C16H17ClN4OS in P-1 by HSE06 → theoretical minimum direct band gap 4.03 eV, theoretical energy gap including spin-orbit interaction 3.93 eV
C24H20N2O10 in P1 by HSE06 → theoretical minimum direct band gap 3.28 eV, theoretical energy gap including spin-orbit interaction 3.26 eV
BeAlF5 in C2/c by HSE06 → theoretical minimum direct band gap 10.72 eV, theoretical energy gap including spin-orbit interaction 10.67 eV
Li3Tb2DyS6 in C2/m by HSE06 (remark: 4f levels left out) → theoretical minimum direct band gap 3.34 eV
Tl3Pb2SbS6 in C2/m by HSE06 → theoretical minimum direct band gap 0.89 eV, theoretical energy gap including spin-orbit interaction 0.54 eV, theoretical direct band gap with SOC 0.86 eV
Cs2Tm2HfS6 in C2/m by r2SCAN+rVV10 (remark: 4f levels left out) → theoretical minimum direct band gap 2.67 eV, theoretical energy gap including spin-orbit interaction 2.25 eV, theoretical direct band gap with SOC 2.65 eV
C12H15ClO3 in P-1 by HSE06 → theoretical minimum direct band gap 4.07 eV, theoretical energy gap including spin-orbit interaction 4.01 eV
Mg3V5O4(BO3)4 in P1 by HSE06 → theoretical minimum direct band gap 1.37 eV
Ag3OF2 in C2/m by HSE06 → theoretical minimum direct band gap 1.45 eV
BaFe2(P2O7)2 in P-1 by HSE06 → theoretical minimum direct band gap 4.16 eV
C20H10N4O4 in Cmce by HSE06 → theoretical minimum direct band gap 2.51 eV, theoretical energy gap including spin-orbit interaction 2.51 eV
CaHf(BO3)2 in R-3 by HSE06 → theoretical minimum direct band gap 6.99 eV, theoretical energy gap including spin-orbit interaction 6.97 eV, theoretical direct band gap with SOC 6.97 eV
Cs2OsO5 in Fmm2 by HSE06 → theoretical minimum direct band gap 3.25 eV, theoretical energy gap including spin-orbit interaction 3.01 eV, theoretical direct band gap with SOC 3.18 eV
Sr2VO4 in Pna21 by HSE06 → theoretical minimum direct band gap 2.73 eV [lab value: Sr2VO4 (I4/mmm): band gap 0.2 eV (film, optical conductivity)]
NaBiTeS in R3m by HSE06 → theoretical minimum direct band gap 2.12 eV, theoretical energy gap including spin-orbit interaction 1.08 eV, theoretical direct band gap with SOC 1.08 eV
CoSnF4 in P-1 by HSE06 → theoretical minimum direct band gap 4.41 eV, theoretical energy gap including spin-orbit interaction 4.40 eV